DFT results

Compound, Symmetry, Case, Functional, Remark, Result, expt.
NaLiIr2O4, P2/m, -, PBE, -, average electron effective mass 1.21 m_0, -
HgPdPb2O4, P4/mmm, -, PBE, doubtful: it includes the strain energy of another functional's geometry, formation energy per atom -0.57 eV atom⁻¹, -
ordered In0.5Al0.5Sb, R3m, "uniaxially strained by -3% along [0001], zero transverse strain", HSE06@PBE, -, calculated lowest direct bandgap 0.986 eV, -
hexagonal tungsten trioxide, P6/mmm, uniaxially strained by +0.5% along [11-20], PBE, -, average electron effective mass 0.26 m_0, "unstrained WO3 (P21/c): electron mass = 0.9 m_e (298 K, approximate value)"
In2PBi, R3m, -, PBEsol, -, V/N 31.0 Å³ per atom, -
OsCaO2Te, P4/mmm, -, SevenNet-0 (machine-learned potential), -, formation energy per atom -0.90 eV atom⁻¹, -
hafnium oxide, P4_2/nmc, "biaxial ε∥ = +2%, (001) plane", PET-OMat-S (machine-learned potential), -, V/N 11.6 Å³ per atom, unstrained HfO2 (P21/c): volume = 11.53 Å³/atom (diffraction)
InGaCl2Br2, C2/m, +1% biaxial strain in the (100) plane, rev-vdW-DF2, -, a 11.52 angstrom; lattice parameter b 3.739 angstrom; unit-cell parameter c 8.253 angstrom; density 4.206 g/cm^3; average nearest-neighbour interatomic distance 2.603 angstrom; shortest In nearest-neighbour distance 3.243 angstrom, -
Ti4TeO3, P-6m2, -, PBE+U, -, DOS within ~0.2 eV of EF 0.988 states/eV per atom, -
SnPb4Te5, I4/mmm, -, PBEsol, -, V/N 32.9 Å³ per atom, -
NiPS3, C2/m, -0.5% biaxial strain in the (001) plane, PBE+D3(BJ), -, V/N 17.5 Å³ per atom, -
MnFeCo, I4mm, -, PBE, doubtful, net magnetic moment μ 0.46 Bohr magnetons per atom, -
α-bismuth triborate, -, "biaxial ε∥ = +0.75%, (100) plane", PET-MAD-S 1.6 (machine-learned potential), doubtful: it relaxed to a cell whose proportions differ from the given one's by over 8%, V/N 11.5 Å³ per atom, unstrained BiB3O6 (C2): volume = 11.13 Å³/atom (diffraction)
ordered WS1.25Se0.75, Cm, "ordering with Cm symmetry, 25% of pairs unlike", PBE, doubtful: it includes the strain energy of another functional's geometry, energy measured from that of the Cm ordering with an unlike-pair fraction of 50% 5.435 meV atom⁻¹, -
bct Sn, I4/mmm, started as I4/mmm, MACE-MPA-0 (machine-learned potential), -, E − Eβ-Sn 33.41 meV atom⁻¹, -
HfZrTi2O8, Amm2, -, SCAN, -, calculated band gap Eg 2.75 eV, -
NiCu4La, Cmmm, "biaxial ε∥ = -3%, (001) plane", revPBE, -, DOS within ~0.2 eV of EF 0.532 states/eV per atom, -
Ga3Al4P7, R3m, R3m order with 43% unlike pairs, PBEsol, -, calculated band gap Eg 1.43 eV, -
Al2BiLuO6, R3, "biaxial ε∥ = -1.2%, (0001) plane", PBE, -, V/N 10.7 Å³ per atom, -
Ni3PtGeSi3, Pm, "biaxial ε∥ = +1.6%, (001) plane", PBE, -, V/N 13.6 Å³ per atom, -
D03 GaFe3, -, ↑↓↑↓ spin stacking of (110) planes, PBEsol, -, DOS within ~0.4 eV of EF 1.137 states/eV per atom; maximum atom-resolved spin moment 2.270 μB; energy relative to the ferromagnetically initialized state 120.0 meV per Fe atom, "GaFe3 (Fm-3m): ordered moment = 2.18 μB (for Fe, 298 K, site D)"
CsCl-type LiAg, Pm-3m, -, PBEsol, -, V/N 15.2 Å³ per atom, volume = 15.90 Å³/atom (diffraction)
BiPb2PS6, C2/m, -, LDA, doubtful, DOS within ~0.2 eV of EF 0.277 states/eV per atom, -
GaBN2, P-6m2, -, GW (G0W0 from PBE), -, calculated lowest direct bandgap 3.141 eV, -
selenium, C2/m, 1.5 GPa, PBEsol, "doubtful: the k-mesh, or the interpolation on it, may be too coarse", DOS within ~0.2 eV of EF 0.151 states/eV per atom; Fermi velocity averaged over the Fermi surface 6.225 10⁵ m/s, -
cubic perovskite barium zirconate, -, optimized at 8 GPa from an initial R3m cell, HSE06@PBE, -, calculated band gap Eg 5.13 eV, "BaZrO3 (cubic perovskite, Pm-3m) at ambient pressure: band gap = 5.33 eV"
Ti2C, R-3m, "-1.5% biaxial strain in the (10-10) plane, other dimensions held", PBEsol, -, average nearest-neighbour interatomic distance 2.084 angstrom; shortest Ti nearest-neighbour distance 2.084 angstrom; longest Ti–X distance (X = first-shell neighbor) 2.093 angstrom, -
MAX-phase V2CGe, -, -, PBEsol, -, formation energy per atom -0.56 eV atom⁻¹, -
LiIn3, Pm-3m, -, LDA (VWN), -, DOS within ~0.2 eV of EF 0.440 states/eV per atom, -
germanium dioxide, C2/c, "+1% biaxial strain in (001), no Poisson relaxation", PBEsol, doubtful, hole effective mass (harmonic mean over directions) 5.865 m_0, -
copper indium oxide, P4mm, -, PBE, -, V/N 13.1 Å³ per atom, CuInO2 (R-3m): volume = 13.60 Å³/atom (diffraction)
HfPtNi2Si4, Pm, -, PET-OMat-S (machine-learned potential), -, frequency of the lowest Γ-point optical mode (negative values denote imaginary frequencies) 88.56 cm⁻¹, -